Computed values

Task: estimate the PET-OMat-S (machine-learned potential) result for Ba2In2MnO6 (I4/mmm) (remark: without LO-TO splitting).
Answer: highest optical phonon frequency at Γ 609 cm^-1

Q: What does PET-MAD-S 1.6 (machine-learned potential) give for Cd1 Mg2 Se4 Zn1 (Pm, No. 6) (+2% uniaxial strain along [100], other dimensions held) (remark: without LO-TO splitting)?
A: The highest optical phonon frequency at Γ is 290 cm^-1.

Q: What does PBEsol give for Al2 Co1 Rh1 (P4/mmm, No. 123) (remark: without LO-TO splitting)?
A: The highest optical phonon frequency at Γ is 424 cm^-1.

Q: What does CHGNet 0.3.0+D3(BJ) (machine-learned potential) give for epsilon-gallium telluride (remark: without LO-TO splitting)?
A: The highest optical phonon frequency at Γ is 189 cm^-1.
As measured, GaTe (C2/m) has a highest zone-centre phonon of 284 cm⁻¹ (Raman scattering).